Simulation summary

[DFT-r2SCAN] AlIrRuTi (P4mm), uniaxial strain ε = +1% along [110] (remark: without LO-TO splitting): top zone-centre optical mode = 413 cm-1
[DFT-HSE06] Sn6SiO8 (P63mc), -2.4% biaxial strain in the (0001) plane: calculated band gap = 2.02 eV
[DFT-PBE] Pd3Cd3Sb2 (Pm): D(EF) = 0.442 states/eV per atom
[DFT-PBEsol] Mo₃W₂Ta (Pm): shortest Mo nearest-neighbour distance = 2.682 Å, maximum first-shell Mo–neighbour separation r_max = 3.218 Å
[DFT-PBE] cubic CdKF₃ (Pm3̄m) (remark: without LO-TO splitting): top zone-centre optical mode = 405 cm-1
[PBE+D3(BJ)] GeCrTe₃ (R3̄), (0001) plane strained biaxially by -1%: V/N = 26.3 Å3/atom; vs observed: unstrained GeCrTe3 (R-3): volume 27.36 Å³/atom (270 K, diffraction)
[DFT-PBE] MnAl (Pm-3m), +1.5% shear strain between [110] and [001]: density of states within about 0.2 eV of the Fermi energy = 0.995 states/eV per atom, average Fermi velocity = 2.682 10⁵ m/s, spin polarisation near the Fermi level = -83.12 %, maximum local spin moment = 1.844 μB, strain-induced change in total energy = 0.782 meV/atom, shear stress component = 1.338 GPa; vs observed: unstrained MnAl (τ, P4/mmm): ordered moment 1.94 μB (for Mn)
[LAK] InBAs₂ (P3m1): density of states within about 0.2 eV of the Fermi energy = 0.093 states/eV per atom
[GFN1-xTB (tight binding)] B₂NAs (Amm2) (remark: doubtful: it relaxed to a cell whose proportions differ from the given one's by over 8%): V/N = 11.6 Å3/atom
[PBE+D3(BJ)] MoWS₃Se (P3m1), (0001) plane strained biaxially by -0.8%: calculated smallest valence-to-conduction band gap at the same k-point = 1.238 eV
[optB88-vdW] Al₂Zr₄CO (P312): density of states within about 0.4 eV of the Fermi energy = 0.399 states/eV per atom
[DFT-PBE] BiSbN₂Cl₂ (Cmmm), under 4.5 GPa pressure: unit-cell edge length a = 7.153 Å, lattice constant b = 9.981 Å, c-axis length = 3.213 Å, theoretical density = 6.220 g/cc, mean distance to the closest neighbouring atom = 2.296 Å, shortest N nearest-neighbour distance = 2.077 Å